Calculated properties

PdPtIn2 intermetallic (space group Fm-3m), wavelength: 800, thickness: 10; PBEsol; lowest plasma energy E_p over electric-field directions: 7.63 eV; intermediate principal plasma energy normalized to the largest: 1; reflectivity R(λ = 800 nm): 86 %; plasmonic FOM (−Re ε/Im ε) at 800 nm: 3.20; perceptual lightness L*: 72; CIELAB red–green component: 1
Zn2B2O5 (space group Cm); r²SCAN+rVV10; formation enthalpy: -2.16 eV/atom
Cs2TiGe3O9 (space group R32); r²SCAN+rVV10; total magnetic moment per atom: 0.00 μ_B/atom
TiP2 (space group Pnma); time-dependent LDA; main peak position of the TDDFT energy-loss function: 21.0 eV
TiTaH3 (space group Pmm2); PBEsol; V/N: 8.3 A^3/atom
Ni3Cu10Zn9Ga4 intermetallic (space group R-3m); r2SCAN; formation enthalpy: -0.16 eV/atom
Na5BaPbBi intermetallic (space group R3m); r²SCAN+rVV10; V/N: 29.6 A^3/atom
Ag2Cu2Ga6O9 (silver copper gallium oxide) (space group P21/m), wavelength: 808, thickness: 10; r²SCAN, from the optical spectrum; intraband plasma energy ħω_p: 3.48 eV
CaMoTeO6 (space group P-421m); DD-r²SCANH with spin-orbit coupling; theoretical VBM–CBM gap: 5.23 eV
AgSnCl3 (space group R3c); r²SCAN+rVV10; ε_s: 14.7
Na2Sr2Tl intermetallic (space group I4/mmm); PBEsol; total magnetic moment per atom: 0.00 μ_B/atom
WSi (tungsten silicide) (space group P213); PBEsol; electron-phonon resistivity at 300 K along the direction of highest conductivity: 65.30 μΩ·cm; ratio of the largest to the smallest principal resistivity: 1.00; phonon-limited electrical resistivity at 77 K from the Ziman formula: 11.87 μΩ·cm; phonon-limited TCR at 300 K: 0.36 % per K; Drude scattering time τ at 300 K: 4.7 fs; plasma frequency (PBEsol): 4.00 eV
α-BeSO4; r2SCAN; formation enthalpy: -1.98 eV/atom [expt.: formation enthalpy -1200.8 kJ/mol (tetragonal, 298 K)]
cotunnite-type ZrO2 (space group Pnma); r2SCAN; formation enthalpy: -3.65 eV/atom [expt.: ZrO2 (phase not stated): formation enthalpy -1097 kJ/mol (298 K)]
Ba2Si2HF (space group R3m); r2SCAN; formation enthalpy: -1.35 eV/atom
SrZnSb2 (strontium zinc antimonide) (space group Pnma); r²SCAN+rVV10; V/N: 27.6 A^3/atom [expt.: volume 28.08 Å³/atom (diffraction)]
TiSnO4 (space group Cmmm); HSE06; total magnetic moment per atom: 0.00 μ_B/atom
YZn2Al6P8 (yttrium zinc aluminum phosphide) (space group R-3m); r2SCAN; ρ: 3.00 g/cm³; cohesion energy: 3.99 eV/atom; electronic density of states at the Fermi level N(E_F): 0.152 per eV per atom
Li3Hg intermetallic (space group P63/mmc), wavelength: 300, thickness: 10; PBE; lowest plasma energy E_p over electric-field directions: 5.40 eV; reflectivity R(λ = 300 nm): 64 %; plasmonic FOM (−Re ε/Im ε) at 300 nm: 1.55; perceptual lightness L*: 94; CIELAB red–green component: 1; color coordinate b*: -2
BaAs4O6S (space group P6/mmm); rev-vdW-DF2; formation enthalpy: -1.48 eV/atom
Hf2BN (space group R-3m); PET-OMAD, quasi-harmonic to first order (on a structure that the potential relaxed and DFT didn't); direction-averaged linear CTE at 300 K (MLIP): 6.4 10⁻⁶/K; mean linear thermal expansion coefficient from 300 to 1000 K predicted by a machine-learning potential: 7.6 10⁻⁶/K; mean Grüneisen constant at 300 K using a machine-learned force field: 1.47; α_a(300 K) from a machine-learned interatomic potential: 8.8 10⁻⁶/K; b-axis CTE at 300 K (ML potential): 8.8 10⁻⁶/K; coefficient of linear thermal expansion parallel to c at 300 K (machine learning force field): 1.5 10⁻⁶/K
SnSbBr (space group P3m1); r²SCAN+rVV10; theoretical Kane energy E_P of the lowest direct interband transition: 1.90 eV; theoretical energy of the absorption threshold above the fundamental gap: 0.20 eV
LaZrF7 (lanthanum zirconium fluoride) (space group P21); r2SCAN; ρ: 3.84 g/cm³; decomposition energy (negative if stable): 33 meV per atom; cohesion energy: 5.97 eV/atom
TlVO3 (space group Pbcm); r²SCAN+rVV10, averaged at 300 K; mean hole effective mass m_h*: 2.09 m_0
Cs3CdIn8 intermetallic (space group I-4m2); r²SCAN+rVV10; maximum plasma frequency over all directions: 2.57 eV; difference between the maximum and minimum plasma frequencies: 1.75 eV
NiBe (space group Pm-3m); phonons alone in PBEsol, at 300 K; electron mean free path at 300 K: 15.9 nm
cinnabar HgTe (space group P3121); HSE06; theoretical smallest valence-to-conduction band separation at the same k-point: 1.42 eV [expt.: HgTe (zincblende, F-43m): band gap 0.0 eV (298 K, zero-gap, direct)]
NaHoTi2O6 (sodium holmium titanium oxide) (space group P21/m); r2SCAN; formation enthalpy: -3.34 eV/atom
LiOH (space group P4/nmm); r2SCAN; electron band mass: 0.69 m_0
Rb2Pb4O7 (rubidium lead oxide) (space group P-1); r2SCAN; conduction-band density of states effective mass: 0.95 m_0; smallest principal value of the conduction-band effective mass tensor: 0.60 m_0; heaviest principal electron mass: 1.77 m_0; CB to CB+1 separation ΔE at the CBM k-point: 1.24 eV; hole density-of-states effective mass: 2.30 m_0; effective hole mass m_h* along the direction of smallest mass: 0.81 m_0
Ba2AgGa (space group Amm2); linear response in PBEsol; dimensionless e-ph coupling constant: 0.69
LiZnNb3O9 (lithium zinc niobium oxide) (space group Cc); r2SCAN; decomposition energy (negative if stable): 35 meV per atom